Calculations on tetragonal scheelite bismuth vanadate (I41/a, #88) with HSE yield a volume of 12.7 Å³/atom. In the lab, BiVO4 (Pbcn) shows a volume of 13.44 Å³/atom (diffraction).
Calculations on UCd2O5 (C2/c) (+3% biaxial strain in the (001) plane) with r2SCAN+D3(BJ) yield a hole mass (harmonic mean over directions) of 2.087 m_e.
With GGA-PBEsol, we obtain for chalcopyrite silver gallium telluride a shear modulus (Hill average) of 18.46 GPa, a Young's modulus (Hill average) of 49.32 GPa, an elastic constant C11 of 66.77 GPa, an elastic constant C12 of 42.40 GPa and an elastic constant C13 of 42.37 GPa.
Calculations on HgCd5Se3Te3 (Pm, #6) with SevenNet-0 (machine-learned potential) yield a bulk modulus of 37 GPa.
With HSE, we obtain for TiNbMo2O6 (R3, #146) (at 10 GPa) a largest spin moment on one atom of 1.908 μB.
Calculations on RhPt2AlGa (Cmmm) (+2.4% biaxial strain in the (100) plane, other dimensions held) with MACE-MPA-0 (machine-learned potential) yield an energy relative to the unstrained cell of 18.72 meV/atom and a mean in-plane stress, positive in tension of 7.848 GPa.
Calculations on NbWGe2Si2 (C2/m, #12) with PBEsol+DMFT yield a largest lasting moment of a d shell in the paramagnet of 0.046 μB, a largest instantaneous moment of a d shell of 1.719 μB and a mass enhancement of the quasiparticles of 1.048.
Calculations on MgSiB4 (Pmmm, #47) with HSE (remark: doubtful: it includes the strain energy of another functional's geometry) yield an energy relative to the P6/mmm order of -0.723 meV/atom.
Calculations on PuAl (P4/mmm, #123) with PBEsol+D3(BJ)-ATM yield a net magnetic moment of 2.32 μB/atom.
With HSE, we obtain for MnAu (Pm-3m) a computed band gap of 0.00 eV. In the lab, MnAu (phase not stated) shows a band gap of 0 eV (metallic, no gap).
Calculations on Co2AgAl (P4/mmm, #123) with rev-vdW-DF2 yield a density of states within about 0.2 eV of the Fermi level of 1.188 states/eV per atom, a mean Fermi velocity of 1.933 10⁵ m/s, a spin polarisation near the Fermi level of -76.27 % and a largest spin moment on one atom of 1.053 μB.
With PET-MAD-S 1.6 (machine-learned potential), we obtain for Sr4SnS5 (I4/m, #87) a shear modulus (Hill average) of 33.69 GPa, a Young's modulus (Hill average) of 83.59 GPa, an elastic constant C11 of 112.3 GPa, an elastic constant C12 of 28.59 GPa, an elastic constant C13 of 19.46 GPa and an elastic constant C33 of 124.0 GPa.
With GGA-PBEsol, we obtain for NbSn (R-3m, #166) a density of states within about 0.2 eV of the Fermi level of 0.844 states/eV per atom, a mean Fermi velocity of 4.693 10⁵ m/s and an energy relative to the I4/mmm structure of 116.8 meV/atom.
With MACE-MPA-0 (machine-learned potential), we obtain for RuCo4Ni (P3m1, #156) a shear modulus (Hill average) of 101.3 GPa, a Young's modulus (Hill average) of 261.1 GPa, an elastic constant C11 of 364.6 GPa, an elastic constant C12 of 155.3 GPa, an elastic constant C13 of 106.7 GPa and an elastic constant C33 of 380.3 GPa.
Calculations on manganese carbodiimide (MnCN2) (R-3m, #166) with MN15-L yield a largest spin moment on one atom of 4.570 μB.
Calculations on GeZrO3 (R3m) with r²SCAN (remark: doubtful: two programs disagree under PBEsol) yield a mean electron effective mass of 1.12 m_e.